formula & space group & system & theory & remark & result & observed \\
\hline
Mg4ZrScFe2Rh8 & I4/mmm & - & PBEsol+DMFT & - & maximum PM-phase persistent d-shell moment 2.984 Bohr magnetons; max. instantaneous d moment 3.114 Bohr magnetons & - \\
BaMn$_3$O$_4$ & #65 & - & PBEsol & - & density of states N(E) averaged over approximately E$_F$ ± 0.2 eV 0.432 states/eV per atom; spin polarisation in the vicinity of the Fermi level -46.74 %; largest atomic spin magnetic moment 3.476 Bohr magnetons & - \\
Mg2MnBr6 & R-3 & - & r²SCAN+rVV10 & - & volume per atom 26.5 Å³ per atom & - \\
Cu5RuAl6 & Cmmm & - & PET-OMat-S (machine-learned potential) & - & K$_0$ 131 GPa & - \\
gupeiite (Fe$_3$Si) & - & - & PBEsol & - & net magnetization 1.18 μ_B/atom & saturation moment per atom = 1.2 μB (DO3, extrapolated to 0 K) \\
Ag$_2$CdSiSe$_3$Te & #8 & at 1.5 GPa & PBEsol & - & volume per atom 25.5 Å³ per atom & - \\
Ta$_2$Cu$_3$ & #129 & - & HSE06 & - & density of states N(E) averaged over approximately E$_F$ ± 0.2 eV 0.581 states/eV per atom & - \\
Mg$_3$NbIr$_4$ & #123 & - & HISS & - & density of states N(E) averaged over approximately E$_F$ ± 0.4 eV 0.210 states/eV per atom & - \\
Fe$_3$CoNi$_8$ & #65 & +1% biaxial strain in the (001) plane & PBEsol+DMFT & - & theoretical band-gap energy 0.00 eV & - \\
Mg$_3$NbAu$_4$ & #123 & - & PBEsol+DMFT & - & maximum PM-phase persistent d-shell moment 0.182 Bohr magnetons; max. instantaneous d moment 1.796 Bohr magnetons; quasiparticle mass enhancement 1.085 & - \\
TaIr & #51 & - & r2SCAN & - & E$_f$ -0.63 eV atom⁻¹ & - \\
FrNa$_2$LiCu$_2$P$_2$ & #12 & at 1 GPa & PBEsol & - & cell parameter a 9.150 Å; unit cell dimension b 5.302 Å; c 7.728 Å; mass per unit volume 4.383 g/cm^3; mean NN distance 2.607 Å; smallest first-neighbour distance of phosphorus 2.215 Å & - \\
C$_{14}$H$_{10}$N$_4$S$_4$ & #12 & - & HSE06+D3(BJ) & - & density of states N(E) averaged over approximately E$_F$ ± 0.4 eV 0.129 states/eV per atom & - \\
ZrMn$_2$Zn$_3$ & #123 & - & PBEsol+DMFT & not the ground state & theoretical band-gap energy 0.00 eV & - \\
β-quartz GeO$_2$ & #180 & - & evGW0@r²SCAN & - & theoretical band-gap energy 7.01 eV & GeO2 (rutile, P42/mnm): band gap = 4.68 eV (10 K, optical absorption) \\
Zr5Ir4Co & P4/mmm & - & r2SCAN & doubtful: it includes the strain energy of another functional's geometry & E$_f$ -0.75 eV atom⁻¹ & - \\